| Formula | Space group | Case | Functional | Theoretical band gap [eV] | measured |
|---|---|---|---|---|---|
| ZnLa2BaTe4S | I4/mcm | - | r2SCAN | 1.04 | - |
| MgCuS2 | R3m | - | r2SCAN | 0.00 | - |
| GeSiB5 | C2 | - | r2SCAN+rVV10 | 1.43 | - |
| AcBaN4 | C2/m | - | r2SCAN | 0.00 | - |
| hexagonal OsB | - | no spin | r2SCAN | 0.00 | - |
| GeSe | C2/m | - | HSE06 | 0.55 | GeSe (Pnma): band gap = 1.0 eV (single crystal, optical absorption) |
| α-ZrNI | - | start: r²SCAN | GW (G0W0@r2SCAN) | 2.77 | - |
| Ga12CdCs4Sb6P4 | I-43m | - | HSE06 | 1.41 | - |
| Mo4Tl2O13 | P63 | - | r2SCAN+U | 2.12 | - |
| AgLiSe2 | P21/c | - | HSE06 | 0.40 | - |
| Ba3BiC3H3TeIF6 | P3 | - | HSE06 | 1.46 | - |
| Sc4Y2Si6O21 | C2 | - | HSE06 | 6.47 | - |
| Nb5SiBi2 | I4/mcm | - | r2SCAN | 0.00 | - |
| Ge6W8Mo3As6Te5Se2S15 | P3 | - | HSE06 | 0.81 | - |
| AlBO3 | P-62c | - | GW (G0W0@r2SCAN) | 9.62 | - |
| Ru2PbO6 | P-31m | - | HSE06 | 1.28 | - |